Task: estimate the r²SCAN+SOC result for the neutral Pd self-interstitial (Pdᵢ) in NaPdTl₂F₆ in I4/mmm, No. 139 (30-site supercell).
Answer: density of states N(E) averaged over approximately EF ± 0.4 eV 0.264 states/eV per atom

Task: estimate the r²SCAN+D3(BJ) result for a neutral Al vacancy (site 4 of 4) in Sc2GaAl5N8 in Cm (64-atom cell).
Answer: computed width of the largest electronic gap close to EF 2.589 eV and computed E_gap (HOMO-LUMO) 0.983 eV

Q: What does vdW-DF-cx give for a substitutional Rh impurity at the Te site (RhTe) in InSiTe₃ in P3̄1m, No. 162 (1 in every 18 substituted) (remark: doubtful: it includes the strain energy of another functional's geometry)?
A: The energy of substitution is 1.89 eV.

Task: estimate the DFT-r2SCAN result for the (11-20) surface of CrIr2Pd in R-3m (5.4 Å film).
Answer: computed bandgap energy 0.00 eV

Task: estimate the DFT-HSE06 result for a neutral vacant vanadium site (Va_V) (6-fold site) in V₃GaC₂ in P6₃/mmc, No. 194 (48-atom host supercell, chemical potentials taken from the elemental phases) (remark: doubtful: it includes the strain energy of another functional's geometry).
Answer: formation enthalpy 5.25 eV

Q: What does DFT-HSE06 give for a neutral vacant Ir site (VIr) (site 3 of 3) in Sc₂Ir₃Sn₂ in R3m, No. 160 (28-site supercell)?
A: The density of states N(E) averaged over approximately EF ± 0.4 eV is 0.271 states/eV per atom.

Q: What does r²SCAN+rVV10 give for an ultrathin sheet of germanium monotelluride in P3m1, No. 156 (2 monolayers)?
A: The mean nearest-neighbor separation is 2.735 Å, the vertical distance between the top and bottom atoms is 6.299 Å and the mean layer spacing is 4.757 Å.

Task: estimate the optPBE-vdW result for Sc₃ZrO in Cm, No. 8.
Answer: density of states N(E) averaged over approximately EF ± 0.4 eV 1.114 states/eV per atom

Task: estimate the TASK result for scandium(III) selenide in R3̄m, No. 166.
Answer: directionally averaged hole effective mass (harmonic mean) 0.805 m0

Task: estimate the N12 result for RbGaSbH in P3m1, No. 156 (remark: doubtful).
Answer: direction-averaged optical dielectric constant 11.46 and static refractive index n(0) averaged over directions 3.385

Task: estimate the r²SCAN+rVV10 result for Zr₂RuRh in Amm2, No. 38.
Answer: ΔEf -0.74 eV atom⁻¹

Task: estimate the DFT-r2SCAN result for a substitutional Ag impurity at the Pd site (AgPd) (7-fold site) in Sr₃PtPd₈ in C2/m, No. 12 (1 in every 24 substituted).
Answer: energy of substitution 0.30 eV

Q: What does DFT-PBEsol give for a (110)-oriented surface of zircon-type EuCrO₄ (7.7 Å thick film)?
A: The surface energy γ is 0.55 J m⁻².

Task: estimate the DFT-PBEsol result for Ta₂NbW₅ in I4/mmm, No. 139.
Answer: ΔEf -0.10 eV atom⁻¹

Task: estimate the HISS result for Ba₅Sr₄Ca₄ in P1̄, No. 2.
Answer: density of states N(E) averaged over approximately EF ± 0.4 eV 1.105 states/eV per atom

Q: What does PET-OMat-S (machine-learned potential) give for a substitutional Pd impurity at the Pt site (PdPt) in L12 CoPt₃ (1 in every 24 substituted)?
A: The energy of substitution is 0.09 eV.

Task: estimate the r²SCAN+SOC result for Ti substituting for Mo in Hf2MoZn2 in Cmmm (1 in 7) (remark: doubtful: it includes the strain energy of another functional's geometry).
Answer: energy of substitution -0.03 eV

Q: What does DFT-PBEsol give for HfPd8Al2 in Immm?
A: The mean atomic volume is 15.1 Å3/atom.

Q: What does r²SCAN+D3(BJ) give for a (110)-oriented surface of Sc₆S₅ in C2/m, No. 12 (5.2 Å thick film)?
A: The E_vac − EF is 2.89 eV.

Task: estimate the DFT-PBEsol result for Ca₆AuAg in I4/mmm, No. 139.
Answer: compression modulus 27 GPa

Q: What does DFT-r2SCAN give for a substitutional O impurity at the N site (ON) in Zr₄PN₂ in Cmcm, No. 63 (1 in every 8 substituted)?
A: The density of states N(E) averaged over approximately EF ± 0.4 eV is 0.450 states/eV per atom.

Q: What does DFT-r2SCAN give for a (001)-oriented surface of CoPt₂ in Cmcm, No. 63 (3.8 Å thick film)?
A: The density of states N(E) averaged over approximately EF ± 0.2 eV is 0.981 states/eV per atom, the spin polarisation in the vicinity of the Fermi level is -53.81 % and the largest atomic spin magnetic moment is 2.294 μB.

Q: What does DFT-PBEsol give for a (112̄0)-oriented surface of Ga₃B₂P₃Sb₂ in R3m, No. 160 (3.8 Å thick film)?
A: The valence band maximum below the vacuum level is 5.16 eV.

Q: What does r²SCAN+D3(BJ)-ATM give for a substitutional I impurity at the Te site (ITe) (site 3 of 6) in a sheet of SnSb₃Te₆ (1 in every 12 substituted) (remark: doubtful)?
A: The density of states N(E) averaged over approximately EF ± 0.4 eV is 0.329 states/eV per atom.

Q: What does DFT-HSE06 give for Ni substituting for Pt (4-fold site) in Sr2RuPt3Ge4 in P-4m2 (1 in 9)?
A: The energy of substitution is 1.29 eV.

Task: estimate the DFT-PBEsol result for a (100)-oriented surface of VCoGe in Pnma, No. 62 (8.9 Å thick film).
Answer: E_vac − EF 4.02 eV

Task: estimate the DFT-HSE06 result for the (100) surface of BaAu2SnSb in I-4m2 (9.4 Å film).
Answer: density of states N(E) averaged over approximately EF ± 0.2 eV 0.381 states/eV per atom

Q: What does HSE12 give for a (001)-oriented surface of rock-salt yttrium antimonide (9.2 Å thick film)?
A: The computed bandgap energy is 0.00 eV.

Q: What does DFT (LDA) give for Al₄Se₃S₃ in Cm, No. 8?
A: The CBM effective mass is 0.50 m0.

Q: What does MACE-MPA-0 (machine-learned potential) give for Zr6C4NO in C2/m?
A: The vt (polycrystal) is 4.905 km s⁻¹ and the θD^el is 690.5 K.

Q: What does DFT-PBEsol give for RuZn₆ in Fm3̄m, No. 225?
A: The density of states N(E) averaged over approximately EF ± 0.4 eV is 0.354 states/eV per atom.

Task: estimate the rigid-ion Morse (force field) result for tetragonal perovskite strontium zirconium oxide.
Answer: mean atomic volume 14.1 Å3/atom
Measurements on SrZrO3 (Pnma) find a volume of 13.79 Å³/atom (diffraction).